Calculated properties

We ran MACE-MPA-0 (machine-learned potential) on BeCdO2 (I-42d) (-1% strain applied along the [100] axis) and found that its mean atomic volume is 10.8 Å³/atom.
We ran r²SCAN on LiHgBiF6 (P3) and found that its hole eff. mass (directional harmonic avg.) is 1.848 m_0, its GH is 29.05 GPa, its VRH Young's modulus is 77.10 GPa, its elastic stiffness c11 is 97.97 GPa and its elastic stiffness c12 is 52.02 GPa.
When ZnHg3Se4 (Cm) is calculated with Stillinger-Weber (force field), the GH is 21.07 GPa, the VRH Young's modulus is 56.12 GPa, the maximum zone-centre vibrational frequency of the computational cell is 299.7 cm⁻¹, the enthalpy of mixing ΔH_mix from the P63mc end members ZnSe and HgSe is 12.55 meV per atom, the Hill-averaged Poisson ratio is 0.332 and the polycrystalline longitudinal elastic wave velocity vl is 3.310 km s⁻¹.
We ran r²SCAN on AcAlTe2 (P21/m) and found that its ε(0) is 32.5.
When PbCd4SeTe4 (I4/mmm) (at the lattice parameters of PbSn4SeTe4) is calculated with PET-MAD-S 1.6 (machine-learned potential) (remark: without LO-TO splitting), the highest optical phonon frequency at Γ is 107 cm⁻¹.
When chalcopyrite CdGeAs2 (I-42d) (+1.5% strain applied along the [110] axis) is calculated with r²SCAN, the lattice parameter a is 6.025 Å, the c is 11.20 Å, the density is 5.472 g cm⁻³, the mean NN distance is 2.496 Å, the smallest first-neighbour distance of arsenic is 2.445 Å and the longest As–neighbour distance in the first coordination sphere is 2.664 Å. Experiment gives unstrained CdGeAs2 (chalcopyrite, I-42d) a = 5.943, c = 11.217 Å (298 K) and a density of 5.6 g/cm³ (298 K, crystalline).
When In2BN2P (Imm2) is calculated with PBEsol0, the theoretical band gap Eg is 1.37 eV.
We ran r2SCAN+D3(BJ)-ATM on MgGeO3 (R32) and found that its ΔHf is -2.32 eV/atom. Measurements on MgGeO3 (phase not stated) find a formation enthalpy of -1208.3 kJ/mol (298 K).
When MgTiF6 (R-3) is calculated with GGA-PBEsol, the lowest Γ-point phonon frequency excluding acoustic modes (imaginary reported as negative) is 14.14 cm⁻¹.
We ran rVV10 on As3PTe6 (Pm) and found that its bulk modulus B is 31 GPa.
We ran HSE on SiC (Ama2) and found that its theoretical band gap Eg is 0.00 eV. In the lab, SiC (P63mc) shows a band gap of 3.33 eV (optical).
When zinc-blende CdSe (under biaxial strain of -3% in the (111) plane) is calculated with WC, the E_strain is 13.59 meV per atom and the mean in-plane stress (negative in compression) is -2.600 GPa.
When MgCu5 (P-62m) is calculated with LDA, the ΔHf is -0.03 eV/atom.
When LiSc2BiO6 (R3) is calculated with r2SCAN+D3(BJ), the ε(0) is 15.6.
We ran HSE on AgLiMgO2 (C2/m) (on the lattice of KLiMgO2) and found that its theoretical smallest direct gap is 1.450 eV.
We ran GGA-PBEsol on CdHgS2 (R3m) and found that its mean atomic volume is 25.0 Å³/atom.